DFT results

According to DFT-PBEsol, Ni4Rh5Zn intermetallic [P4/mmm, tetragonal] has a ΔH_f of 0.05 eV/atom.

At the DFT-PBEsol level, C13H11Br2N2Sb [Cm, monoclinic] (under 2 GPa pressure) shows a total (electronic + ionic) dielectric constant of 5.7.

According to N12, VCo3Pd2 intermetallic [C2/m, monoclinic] (remark: doubtful) has a near-Fermi-level density of states (DOS, window half-width ≈ 0.2 eV) of 1.181 states/eV per atom, a spin polarization near the Fermi level of -50.02 % and a maximum spin magnetic moment on a single atom of 1.189 μB.

At the DFT-HSE06 level, magnesium orthogermanate (Mg2GeO4) [Cmc21, orthorhombic] (at the lattice parameters of Mg2SiO4) shows an average nearest-neighbor distance ⟨d_NN⟩ of 1.883 Å and an average Ge-site bond length (6 nearest neighbors) of 1.880 Å.

According to DFT-r2SCAN, InScBi [P4/nmm] has a near-Fermi-level density of states (DOS, window half-width ≈ 0.2 eV) of 0.813 states/eV per atom.

According to SOGGA11, Pb2Cd3SeTe4 [I4mm, tetragonal] (under 3 GPa pressure) has a near-Fermi-level density of states (DOS, window half-width ≈ 0.2 eV) of 0.148 states/eV per atom.

According to DFT-r2SCAN, C9H9ClO3 [P21] (at 0.5 GPa) has a hole conductivity effective mass (directional harmonic mean) of 2.421 m_e.

At the HSE06+D3(BJ) level, C2N2Se3 [Pnma, orthorhombic] (at the lattice parameters of C2N2S3) shows a computed band-gap energy of 2.79 eV.

According to PBEsol+DMFT, HgMnSSe [Cm, monoclinic] (at the lattice parameters of HgZnSSe) has a max. long-lived d moment (PM state) of 4.512 μB and an instantaneous d-shell moment (maximum over sites) of 4.555 μB.

At the MACE-MPA-0 (machine-learned potential) level, Ga5Al2P5Sb2 [R3m, rhombohedral] shows a polycrystalline shear modulus in the Voigt-Reuss-Hill approximation of 33.40 GPa, an E_VRH of 86.27 GPa, a C11 of 114.8 GPa, a C12 of 45.21 GPa, a C13 of 41.80 GPa and a C33 of 134.7 GPa.

According to DFT-PBEsol, WTa intermetallic [Cmme, orthorhombic] has a near-Fermi-level density of states (DOS, window half-width ≈ 0.2 eV) of 0.680 states/eV per atom and an avg. Fermi velocity v_F of 5.850 10⁵ m/s.

At the PET-MAD-S 1.6 (machine-learned potential) level, NaClF [I4/mmm, tetragonal] shows an atomic volume of 17.0 Å³ per atom.

At the optB88-vdW level, CBrN [Pmmn, orthorhombic] ((010) plane strained biaxially by -0.8%) shows a computed band-gap energy of 4.97 eV.

According to r2SCAN-L, calcium zirconium titanium oxide (CaZrTi2O7) [C2, monoclinic] has a hole conductivity effective mass (directional harmonic mean) of 2.290 m_e.

According to HSE03, Ti3Mo5 intermetallic [P4/mmm, tetragonal] ((110) plane strained biaxially by -1.2%) has a computed band-gap energy of 0.00 eV.

According to r2SCAN+D3(BJ), CsCuC2 [P4/mmm] (on the lattice of RbCuC2) has a CBM effective mass of 0.40 m_e.

At the DD-RSH-CAM level, tin dibromide (SnBr2) [P-3m1, trigonal] shows a computed lowest direct bandgap of 3.180 eV. Measurements on SnBr2 (Pnma) find a band gap of 3.5 eV (single crystal, 300 K, optical absorption).

At the PET-OMat-S (machine-learned potential) level, Mg3Zn3S4Te2 [P3m1, trigonal] (remark: without LO-TO splitting) shows a highest optical phonon frequency at Γ of 380 cm⁻¹.

At the optB88-vdW level, Ta5Fe4Cu intermetallic [P4/mmm, tetragonal] shows a net magnetization of 0.34 μ_B/atom.

According to SCAN+rVV10, a 2D form of GeBiSbS4 (remark: doubtful: it includes the strain energy of another functional's geometry) has a ΔH_f of -0.23 eV/atom.

According to DFT-PBEsol, MnCu5Al intermetallic [P4/mmm, tetragonal] (remark: not the ground state) has a ΔH_f of 0.16 eV/atom.

According to r2SCAN+rVV10, tungsten tantalum telluride (WTa3Te8) [P-6m2, hexagonal] (under 2 GPa pressure) has a lattice parameter a of 3.618 Å, a unit cell dimension c of 27.34 Å, a ρ of 9.361 g/cm^3, an average nearest-neighbor distance ⟨d_NN⟩ of 2.767 Å, a minimum first-shell coordination distance d_min of W of 2.735 Å and a first-shell W bond distance (max.) of 2.735 Å.

At the r2SCAN+rVV10 level, yttrium indium gallium nitride (Y2InGa2N5) [I4mm, tetragonal] shows a CBM effective mass of 0.29 m_e.

At the DFT-HSE06 level, Hf5CrCo4 intermetallic [P4/mmm, tetragonal] shows a computed band-gap energy of 0.00 eV.